DFT results

r²SCAN run on Ca4CdO5 (I4/m) finished: volume = 13.6 Å³ per atom
r²SCAN run on Nd3AlC (Pm-3m) finished: volume = 26.6 Å³ per atom
r²SCAN+rVV10 run on Li4CuAgGe2 (I-42d) finished: volume = 13.8 Å³ per atom
r²SCAN+rVV10 run on spinel ZnFe2O4 finished: volume = 10.6 Å³ per atom [lab value: volume = 10.74 Å³/atom (diffraction)]
r²SCAN run on MgNiAl4 (Cmcm) finished: volume = 16.2 Å³ per atom
r²SCAN+rVV10 run on La2YO3 (C2/m) finished: volume = 16.0 Å³ per atom
r²SCANh run on In24Al7BiP32 (P-43m) finished: volume = 24.6 Å³ per atom
r²SCAN+rVV10 run on Y4PtS2 (R-3m) finished: volume = 24.1 Å³ per atom